| compound | space group | system | method | remark | result | lab value |
|---|---|---|---|---|---|---|
| ScGaTe2H2 | Pmm2 | - | PBE | - | DOS near E_F (about ±0.2 eV) 0.208 states/eV per atom | - |
| BST50 | Fm-3m | (110) in-plane biaxial strain of +1.5% | PET-OMat-S+D3(BJ) (machine-learned potential) | - | volume per atom 12.7 A^3/atom | - |
| TiSiC2 | P3m1 | [0001] axis strained uniaxially by -0.5% | PBE | - | volume per atom 11.9 A^3/atom | - |
| CuMnO2 | C2/m | +5.4% shear strain between [001] and [010] | HSE06 | not the ground state | net magnetization 1.00 μB/atom | - |
| NiTi2S2Se2 | C2/m | - | SevenNet-0 (machine-learned potential) | - | frequency of the lowest Γ-point optical mode (negative values denote imaginary frequencies) 82.54 cm^-1 | - |
| Cu2InAlO4 | P2/m | - | LDA | - | volume per atom 11.5 A^3/atom | - |
| ZrWN2 | R-3m | - | PBEsol | - | DOS near E_F (about ±0.2 eV) 0.457 states/eV per atom; ⟨v_F⟩ 6.308 10⁵ m/s | - |
| Al4As3Sb | Amm2 | - | PET-OMat-S (machine-learned potential) | - | shear modulus (VRH average) 35.53 GPa; aggregate Young's modulus Y (VRH) 89.32 GPa; ν_VRH 0.257; estimated Vickers hardness (empirical correlation) 5.365 GPa; polycrystalline longitudinal elastic wave velocity v_l 5.383 km/s; transverse sound velocity v_t of the polycrystalline aggregate 3.078 km/s | - |
| Se3Cl2 | P21/c | - | GLLB-SC | doubtful | average electron effective mass 1.00 m₀ | - |
| K5NaSe3 | P-62m | - | PBE+D3 | - | hole conductivity effective mass (directional harmonic mean) 1.229 m₀ | - |
| RuFeO3 | R3m | - | PET-OMat-S (machine-learned potential) | - | volume per atom 13.0 A^3/atom | - |
| Se | C2/m | at 4.5 GPa | r²SCAN | doubtful | DOS near E_F (about ±0.2 eV) 0.114 states/eV per atom | - |
| KCu4In6 | P-6m2 | - | PET-OMAD-S (machine-learned potential) | - | shear modulus (VRH average) 24.69 GPa; aggregate Young's modulus Y (VRH) 64.50 GPa; elastic constant C11 85.75 GPa; elastic constant C12 40.96 GPa; elastic constant C13 41.00 GPa; elastic constant C33 82.48 GPa | - |
| Cu3Au3InSn | Pmm2 | - | PBEsol | - | E_f 0.10 eV per atom | - |
| TaWS4 | - | freestanding sheet, biaxial strain ε_∥ = +2.4% | PBE | - | mean nearest-neighbour distance 2.452 Å; thickness between the outermost atoms 3.083 Å; smallest first-neighbour distance of tantalum 2.476 Å; maximum first-shell bond length around tantalum 2.503 Å | - |
| CoAuSn8 | C222 | [100] axis strained uniaxially by -1% | SevenNet-0 (machine-learned potential) | - | volume per atom 24.6 A^3/atom | - |
| Sn4S7Se | R3m | +1.5% uniaxial strain along [1-100] | PET-MAD-S 1.6 (machine-learned potential) | - | volume per atom 24.2 A^3/atom | - |
| MgZnO2 | R-3m | +2% equibiaxial strain in (0001), other strain components zero | CHGNet 0.3.0 (machine-learned potential) | - | E_strained − E_unstrained 8.765 meV atom⁻¹; average in-plane stress (σ_xx + σ_yy)/2 (tensile > 0) 6.747 GPa | - |
| Al2SeS | P-6m2 | (0001) in-plane biaxial strain of +0.75% | HSE06@PBE | - | computed band gap 1.94 eV | - |
| Pb3SnTi2O9 | Pmm2 | - | r²SCAN | - | E_f -2.22 eV per atom | - |
| W4Mo3N7 | P-6m2 | P-6m2-ordered, unlike-pair fraction 21% | PBE | - | DOS near E_F (about ±0.4 eV) 0.559 states/eV per atom | - |
| cubic perovskite lead metastannate | Pm-3m | - | GW (G₀W₀@PBE) | - | computed band gap 2.75 eV | PbSnO3 (Fd-3m): band gap 2.8 eV (powder, UV-vis diffuse reflectance) |
| HgMnSSe | R3m | in the CdMnSSe lattice | LDA | - | DOS near E_F (about ±0.2 eV) 0.546 states/eV per atom; ⟨v_F⟩ 4.160 10⁵ m/s; spin polarization P close to the Fermi level 2.04 %; maximum spin magnetic moment on a single atom 3.374 Bohr magnetons | - |
| Re2Mo2SeTe7 | Pm | - | r2SCAN+rVV10 | - | DOS near E_F (about ±0.4 eV) 0.406 states/eV per atom | - |
| GeSiO4 | C2 | (010) in-plane biaxial strain of +2% | MACE-MPA-0 (machine-learned potential) | - | volume per atom 17.1 A^3/atom | - |
| ScSr2TaO6 | Pmm2 | [100] axis strained uniaxially by +1.5% | PBE | - | computed E_g (direct) 1.541 eV | - |
| Ti3VO8 | P-4m2 | [001] axis strained uniaxially by +3% | LDA | doubtful: the average over energy may be far from the value at the Fermi level itself, and can even change the other way | DOS near E_F (about ±0.4 eV) 0.244 states/eV per atom; spin polarization P close to the Fermi level 85.31 % | - |
| HfTi5N6 | P-1 | +1.2% biaxial strain in the (100) plane | MACE-MPA-0 (machine-learned potential) | - | volume per atom 10.2 A^3/atom | - |
| Pb3ZrTi2O9 | Pmm2 | (001) in-plane biaxial strain of +2% | r²SCAN | doubtful | hole conductivity effective mass (directional harmonic mean) 0.570 m₀ | - |
| beta-silver(I) telluride | - | (001) in-plane biaxial strain of +4.5% | PBE | - | volume per atom 24.6 A^3/atom | unstrained Ag2Te (P21/c): volume 22.58 Å³/atom (295 K, diffraction) |
| MgZn4S3Se2 | R3m | +1.2% uniaxial strain along [1-100] | AM05 | - | hole conductivity effective mass (directional harmonic mean) 0.399 m₀; E_strained − E_unstrained 0.701 meV atom⁻¹; longitudinal stress in uniaxial tension (+) or compression (−) 0.881 GPa | - |
| MoWO6 | P4mm | (110) in-plane biaxial strain of +2.4% | PBEsol | doubtful: the cells may differ in a second way, such as a distortion that only some of them made, so their differences needn't come from the stated change | average electron effective mass 0.39 m₀ | - |